Q: What does HSE06 give for Cd₄SSe₂Te (P-4m2)?
A: The computed smallest valence-to-conduction band gap at the same k-point is 1.399 eV.

Q: What does PBEsol give for AgGa₂PSe₂ (I-4m2)?
A: The bulk elastic modulus is 67 GPa.

Task: estimate the r2SCAN result for YSi₂TaO₈ (I-4).
Answer: formation energy per atom -3.2 eV/atom

Q: What does PET-OMat-S (machine-learned potential) give for Zn₃S₂Se (I-4m2) (-1% biaxial strain in the (100) plane)?
A: The energy relative to the unstrained structure is 1.678 meV per atom and the average in-plane stress (tensile positive) is -1.283 GPa.

Task: estimate the GFN1-xTB (tight binding) result for C (Fd-3m) (+1.5% biaxial strain in the (110) plane).
Answer: average volume per atom 6 Å^3/atom
Experimentally, unstrained C (Fd-3m) has a volume of 5.67 Å³/atom (323 K, diffraction).

Q: What does r2SCAN give for LiHfSe2 (P-3m1)?
A: The average volume per atom is 20 Å^3/atom.

Task: estimate the r2SCAN result for Be₂Zn₂STe₃ (P-4m2).
Answer: average volume per atom 23 Å^3/atom

Task: estimate the TASK result for Ba₆Bi₃IBr₂ (C2/m) (remark: doubtful).
Answer: CBM effective mass 0.45 m_e

Q: What does r²SCAN+D3(BJ) give for HfZr2S2Se4 (P3m1) (+1.5% biaxial strain in the (0001) plane, other dimensions held)?
A: The lowest zone-center optical phonon frequency (negative if imaginary) is 18.60 cm-1.

Task: estimate the r2SCAN result for Li₂LaAlO₄ (I-42m) (+0.8% biaxial strain in the (110) plane) (remark: without LO-TO splitting).
Answer: top zone-centre optical mode 693 cm-1

Q: What does r²SCAN+D3(BJ) give for MgAl2Se4 (I-42m) (+1.5% biaxial strain in the (001) plane) (remark: without LO-TO splitting)?
A: The top zone-centre optical mode is 411 cm-1.

Task: estimate the PET-OMat-S (machine-learned potential) result for BaCaBeSb2 (Cmc21) (-1.6% biaxial strain in the (100) plane).
Answer: energy relative to the unstrained structure 3.587 meV per atom and average in-plane stress (tensile positive) -1.157 GPa

Q: What does PBEsol give for CsGeF3 (R3c)?
A: The mh* (harmonic average over directions) is 1.276 m_e, the VRH shear modulus G is 4.12 GPa, the Hill-averaged Young's modulus is 10.95 GPa, the second-order elastic constant C11 is 15.87 GPa and the second-order elastic constant C12 is 9.22 GPa.

Q: What does DD-RSH-CAM give for Ruddlesden-Popper Ba₂SnO₄ (+0.8% biaxial strain in the (001) plane)?
A: The computed band gap is 5.7 eV.

Q: What does r2SCAN give for Ti₂Al₃ (P4/m)?
A: The average DOS within approximately ±0.2 eV of the Fermi level is 0.571 states/eV per atom.

Task: estimate the r2SCAN result for CdMg3Te4 (Pmm2).
Answer: computed smallest valence-to-conduction band gap at the same k-point 2.462 eV
Experiment gives CdMg3Te4 (alloy, F-43m) a band gap of 2.8 eV (film).